DFT results

Crystal	Space group	Case	Theory	Mean atomic volume [A^3/atom]	experiment
orthorhombic tridymite (SiO2)	C2221	-	MACE-MPA-0 (machine-learned potential)	15.8	volume 15.08 Å³/atom (diffraction)
orthorhombic HgPbO2	Pmma	-	PBE+D3(BJ)	16.2	-
orthorhombic ordered Hf0.75Ti0.25N	Imm2	-	PET-OMat-S (machine-learned potential)	11.2	-
AlB3N4	P-6m2	-	MACE-MPA-0+D3(BJ) (machine-learned potential)	10.6	-
monoclinic TiZrHf2N4	P2/m	(001) plane strained biaxially by -1%	PBEsol	10.9	-
tetragonal ZnSnAs2 (zinc tin diarsenide)	P-4m2	-	PBEsol	25.1	ZnSnAs2 (I-42d): volume 25.04 Å³/atom (diffraction)
tetragonal Ti2YCsO6	P4/mmm	-	MACE-MPA-0 (machine-learned potential)	12.4	-
tetragonal GeSb2Se2Te2	I-4m2	at 4 GPa	MACE-MPA-0 (machine-learned potential)	26.7	-
zircon (ZrSiO4)	-	-	CHGNet 0.3.0 (machine-learned potential)	11.3	volume 10.94 Å³/atom (diffraction)
AlCu	Pm-3m	-	LDA	12.5	AlCu (C2/m): volume 14.03 Å³/atom (diffraction)
rhombohedral Cd6Se5Te	R3	ε_[0001] = +2%, uniaxial	MACE-MPA-0 (machine-learned potential)	31.6	-
YInAl2O6	Cm	-	PBEsol	12.3	-